DFT results

## Al$_2$ScInN$_4$ (space group Pm)
PET-OMat-S (machine-learned potential) results
remark: without LO-TO splitting
highest Γ-point phonon frequency: 692 cm-1

## Ta$_3$NbSi$_4$ (space group Pmmm)
PET-OMat-S (machine-learned potential) results
remark: without LO-TO splitting
highest Γ-point phonon frequency: 376 cm-1

## Ga$_2$NP (space group P$\bar{4}$m2), under uniaxial strain of -3.6% in the [100] direction
DFT (PBE) results
remark: without LO-TO splitting
highest Γ-point phonon frequency: 497 cm-1

## AlGaP$_2$ (space group R3m)
GFN1-xTB (tight binding) results
remark: without LO-TO splitting
highest Γ-point phonon frequency: 370 cm-1

## LaBi2FeO6 (space group R3)
PET-OMat-S (machine-learned potential) results
remark: without LO-TO splitting
highest Γ-point phonon frequency: 554 cm-1

## Ba$_2$AlTaO$_6$ (barium aluminum tantalate) (space group Fm$\bar{3}$m)
RPBE results
remark: without LO-TO splitting
highest Γ-point phonon frequency: 724 cm-1

## AlIn$_2$YN$_4$ (space group I4/mmm)
PET-OMAD-S (machine-learned potential) results
remark: without LO-TO splitting
highest Γ-point phonon frequency: 593 cm-1

## Mn$_3$Cd$_2$MgTe$_6$ (space group P4/mmm)
MACE-MPA-0 (machine-learned potential) results
remark: without LO-TO splitting
highest Γ-point phonon frequency: 195 cm-1

## BAs (boron arsenide) (space group P6$_3$/mmc), -0.5% (0001) biaxial strain
GFN1-xTB (tight binding) results
remark: without LO-TO splitting
highest Γ-point phonon frequency: 877 cm-1
experiment: unstrained BAs (zinc blende, F-43m): highest zone-centre phonon = 698 cm⁻¹ (single crystal, 294 K, Raman spectroscopy)

## Li2CO3 (space group P63/mcm)
DFT (PBE) results
remark: without LO-TO splitting
highest Γ-point phonon frequency: 1379 cm-1
experiment: Li2CO3 (C2/c): highest zone-centre phonon = 1468 cm⁻¹ (powder, ATR infrared spectroscopy)

## Al$_2$InN$_3$ (space group P3m1), -3% (0001) biaxial strain
DFT (PBEsol) results
remark: without LO-TO splitting
highest Γ-point phonon frequency: 811 cm-1

## Ga$_2$Y (space group P6/mmm), under uniaxial strain of +3% in the [0001] direction, other dimensions fixed
DFT (r2SCAN) results
remark: without LO-TO splitting
highest Γ-point phonon frequency: 277 cm-1

## MgPbO$_2$ (space group P4/nmm)
DFT (PBE) results
remark: without LO-TO splitting
highest Γ-point phonon frequency: 526 cm-1

## WSe$_3$ (tungsten triselenide) (space group Pm$\bar{3}$m)
DFT (PBE) results
remark: without LO-TO splitting
highest Γ-point phonon frequency: 226 cm-1

## B4 magnesium oxide
PET-OMAD-S (machine-learned potential) results
remark: without LO-TO splitting
highest Γ-point phonon frequency: 524 cm-1
experiment: MgO (rocksalt, Fm-3m): highest zone-centre phonon = 396 cm⁻¹ (single crystal, 300 K, infrared spectroscopic ellipsometry)

## HfZrO$_4$ (HZO) (space group Cmmm), under uniaxial strain of +0.8% in the [001] direction
DFT (PBEsol) results
remark: without LO-TO splitting
highest Γ-point phonon frequency: 782 cm-1

## AgCuCl$_2$ (space group P$\bar{4}$m2), 2 GPa
PBE+D4 results
remark: without LO-TO splitting
highest Γ-point phonon frequency: 254 cm-1

## B$_2$PN, 2D sheet
DFT (PBEsol) results
remark: without LO-TO splitting
highest Γ-point phonon frequency: 1245 cm-1

## Ti$_3$ZrO$_8$ (space group P2), 15 GPa
DFT (PBEsol) results
remark: without LO-TO splitting
highest Γ-point phonon frequency: 812 cm-1

## AlNaCs$_2$Cl$_6$ (space group Fm$\bar{3}$m)
DFT (PBEsol) results
remark: without LO-TO splitting
highest Γ-point phonon frequency: 336 cm-1

## beta-tin nitride
PET-OMAD-S (machine-learned potential) results
remark: without LO-TO splitting
highest Γ-point phonon frequency: 755 cm-1

## 2H-zinc sulfide
PBEsol+D3(BJ) results
remark: without LO-TO splitting
highest Γ-point phonon frequency: 352 cm-1
experiment: ZnS (F-43m): highest zone-centre phonon = 278 cm⁻¹ (at 16 K, by Raman scattering)

## LiAsO3 (space group R-3c)
DFT (LDA) results
remark: without LO-TO splitting
highest Γ-point phonon frequency: 838 cm-1

## BCT-zinc oxide, +2% (001) biaxial strain
DFT (PBEsol) results
remark: without LO-TO splitting
highest Γ-point phonon frequency: 569 cm-1
experiment: ZnO (P63mc): highest zone-centre phonon = 552 cm⁻¹ (the silent B1 mode, at 10 K, by inelastic neutron scattering, on a single crystal)

## HgY (space group Pm$\bar{3}$m), (001) biaxial strain, ε$_∥$ = +2%, ε$_⊥$ = 0
DFT (r2SCAN) results
remark: without LO-TO splitting
highest Γ-point phonon frequency: 88 cm-1

## cubic BaTiO3 (space group Pm-3m), +1% uniaxial strain along [110]
DFT (r2SCAN) results
remark: without LO-TO splitting
highest Γ-point phonon frequency: 472 cm-1
experiment: unstrained BaTiO3 (P4mm): highest zone-centre phonon = 519 cm⁻¹ (polycrystal, Raman)

## Ni$_2$Co$_2$SiGe (space group P$\bar{6}$m2)
PET-OMat-S (machine-learned potential) results
remark: without LO-TO splitting
highest Γ-point phonon frequency: 372 cm-1

## BiIn$_7$Au$_4$ (space group Amm2)
PET-OMat-S (machine-learned potential) results
remark: without LO-TO splitting
highest Γ-point phonon frequency: 133 cm-1

## Ti$_2$Zr (space group P6/mmm), +1% (0001) biaxial strain
DFT (PBEsol) results
remark: without LO-TO splitting
highest Γ-point phonon frequency: 189 cm-1

## KH$_2$PO$_3$S (space group Cm), +1% (100) biaxial strain
DFT (PBEsol) results
remark: without LO-TO splitting
highest Γ-point phonon frequency: 2288 cm-1

## NiCo$_3$Mn (space group R3m)
PET-OMat-S (machine-learned potential) results
remark: without LO-TO splitting
highest Γ-point phonon frequency: 269 cm-1

## TiO$_2$ (titanium dioxide) (space group P3$_2$21)
PET-OMat-S (machine-learned potential) results
remark: without LO-TO splitting
highest Γ-point phonon frequency: 965 cm-1
experiment: TiO2 (rutile, P42/mnm): highest zone-centre phonon = 826 cm⁻¹ (B2g, highest Raman-active mode)